Simulation summary

Ni2LaSi in R-3m, No. 166; PET-OMat-S (machine-learned potential); formation energy from the elements: -0.7 eV atom⁻¹
ordered CdS0.5Se0.5 in P3m1, No. 156; Stillinger-Weber (force field); atomic volume: 26 Å³/atom
InGa7Se7S in P3m1, +2% uniaxial strain along [11-20]; PBE0@PBE; calculated energy gap: 1.9 eV
Al2PBi in R-3m, No. 166, (0001)-plane biaxial strain: +1.2%; PBEsol; strain along the (0001) plane normal: -1.237 %
Hg2SrSi2 in Imm2, No. 44; PBEsol; calculated energy gap: 0.0 eV
InAl2Sb3 in Cm, Cm order with 50% unlike pairs; MACE-MPA-0 (machine-learned potential); atomic volume: 32 Å³/atom
ordered In0.5Ga0.5AlO3 in R3, No. 146; HSE06@PBE; calculated energy gap: 4.9 eV
ordered Ga0.125Al0.875P in Pm, No. 6; LDA; hole eff. mass (directional harmonic avg.): 0.397 m_e
InLiCs2Cl6 in Fm-3m, No. 225; PBE; ρ: 3.477 g/cm3; average nearest-neighbor distance: 2.800 Å; a-axis length: 10.47 Å; average distance from the Li site to its 6 nearest neighbors: 2.673 Å
lithiophilite (lithium manganese phosphate), +1.5% [001] uniaxial strain; PET-OMat-S (machine-learned potential) (remark: not the ground state); atomic volume: 11 Å³/atom; vs observed: unstrained LiMnPO4 (Pnma): volume = 10.81 Å³/atom (diffraction)
GaTlSSe in P4/mmm, No. 123; PBEsol (remark: doubtful: it includes the strain energy of another functional's geometry); formation energy from the elements: -0.3 eV atom⁻¹
Si2CN in R-3m, No. 166; PET-MAD-S 1.6 (machine-learned potential); formation energy from the elements: 0.3 eV atom⁻¹